Calculated properties

Experiment gives Al0.5In0.5N (alloy, wurtzite, P63mc) an optical gap of 2.56 eV (film, sputtered on sapphire, degenerate n-type 10^20-10^21 cm-3, Burstein-Moss shifted).
Q: What does DD-RSH-CAM give for Al1 In1 N2 (R3m)?
A: The calculated lowest direct band-gap energy E_dir is 2.112 eV.

Experiment gives Ba1 S3 Sn2 (P21/m) a volume of 26.70 Å³/atom (diffraction).
Q: What does DFT-r2SCAN give for Ba1 S3 Sn2 (C2/c)?
A: The V/N is 32.2 A^3/atom.

Experimentally, InVO4 (Cmcm) has a volume of 13.53 Å³/atom (diffraction).
Q: What does SCAN+rVV10 give for CrVO4-type InVO₄?
A: The V/N is 13.4 A^3/atom.

Task: estimate the MACE-MPA-0 (machine-learned potential) result for Ga1 Mg3 O6 Sc1 (R3m).
Answer: Hill-averaged shear modulus GH 55.57 GPa, Young's modulus (Voigt–Reuss–Hill average) 147.3 GPa, elastic stiffness coefficient c11 219.5 GPa, elastic stiffness coefficient c12 117.1 GPa, elastic stiffness coefficient c13 93.77 GPa and elastic stiffness coefficient c33 218.2 GPa

Task: estimate the DFT-PBEsol result for Al1 Ga3 N4 (R3̄m).
Answer: lowest optical-branch frequency at the BZ center (negative for an imaginary mode) 117.0 cm⁻¹, direction-averaged lattice contribution to the thermal conductivity at 300 K 8.698 W m⁻¹ K⁻¹, 300 K lattice thermal conductivity (LTC) transverse to the c axis 9.507 W m⁻¹ K⁻¹, phonon thermal conductivity along the c-axis at 300 K 7.081 W m⁻¹ K⁻¹ and mean phonon thermal conductivity κph at 300 K, excluding phonon-isotope scattering 8.735 W m⁻¹ K⁻¹

Q: What does r²SCAN+SOC give for Y3HfZn4 (P4/mmm)?
A: The V/N is 21.2 A^3/atom.

Q: What does SevenNet-l3i5 (machine-learned potential) give for Be5 S1 Te4 (R3m) ((101̄0)-plane biaxial strain: +1%)?
A: The E_strained − E_unstrained is 1.262 meV/atom and the mean in-plane stress (negative in compression) is 0.943 GPa.

When KCl (Fm-3m) is measured, the bulk modulus is 17.5 GPa (295 K).
Q: What does PET-OMAD-S (machine-learned potential) give for rock-salt KCl (Fm3̄m)?
A: The bulk modulus B is 18 GPa.

Task: estimate the DFT-r2SCAN result for O1 Sb2 Sr4 (I4mm) ((001)-plane biaxial strain: +1.2%).
Answer: lattice parameter a 5.034 Å, lattice parameter c 17.19 Å, calculated density 4.650 g/cc, average nearest-neighbour interatomic distance 2.859 Å, shortest Sr–X distance (X in the first shell) 2.517 Å and longest Sr bond length in the first coordination shell 3.836 Å

Task: estimate the DFT-PBEsol result for Ba2CuO2F2 (I4/mmm) (+5.4% shear strain between [110] and [001]).
Answer: lowest optical-branch frequency at the BZ center (negative for an imaginary mode) 82.35 cm⁻¹

Task: estimate the DFT (LDA) result for Ag1 Pd1 Rh1 Zn1 (F4̄3m).
Answer: bulk modulus B 193 GPa

Task: estimate the DFT-PBEsol result for Ag1 S1 Tl1 (Pnma).
Answer: V/N 23.0 A^3/atom